Simulation summary

crystal  space group  system  experimental value  theory  remark  result
ScGaO3  R3c  -  -  DFT-LDA  doubtful: it includes the strain energy of another functional's geometry  E_f -2.99 eV/atom
1T-tin diselenide  -  ultrathin sheet, 1 layer  SnSe2 (P-3m1): band gap 1.03 eV (n-type)  DFT-LDA  -  calculated band-gap energy 0.64 eV
δ1-molybdenum mononitride  -  (11-20) slab, 8.6 Å film  -  DFT (PBEsol)  -  DOS near EF (about ±0.2 eV) 0.635 states/eV per atom
Ag3Cu3Sn2  Pm  neutral Ag vacancy (site 2 of 3), 32-atom cell, from the pure elements  -  r2SCAN meta-GGA  -  E_form 0.17 eV
Ni2Sc2Sn  P4/mbm  (100) slab, 3.6 Å film  -  r2SCAN meta-GGA  -  DOS near EF (about ±0.2 eV) 0.693 states/eV per atom
TiVGe2Si2  F222  neutral Ge-on-Ti antisite, 36-atom cell, from the pure elements  -  DFT (PBEsol)  -  E_form 4.68 eV
As3Cd2Na5  I4/mmm  -  -  rev-vdW-DF2  -  DOS near EF (about ±0.4 eV) 0.129 states/eV per atom
CsCl-type AgY  -  neutral Ag vacancy, 32-atom cell  -  DFT (PBEsol)  -  DOS near EF (about ±0.4 eV) 0.864 states/eV per atom
tin disulfide  -  neutral S vacancy in a sheet, 36-atom cell  -  HSEsol  -  calculated width of the largest electronic gap close to EF 1.364 eV; calculated energy separation between the highest filled and lowest empty states 1.364 eV
4H-silicon carbide  P63mc  Ga substitutional on Si (site 2 of 2), 1 in 16  -  revTPSS  doubtful: it includes the strain energy of another functional's geometry  substitution energy E_sub 2.60 eV
B2 nickel monoaluminide  Pm-3m  (110) slab, 6.1 Å film  -  DFT-LDA  doubtful: it includes the strain energy of another functional's geometry  surface formation energy 2.00 J/m^2
antiperovskite OPbSr3  Pm-3m  -  volume 27.32 Å³/atom (diffraction)  WC  -  atomic volume 26.9 Å³/atom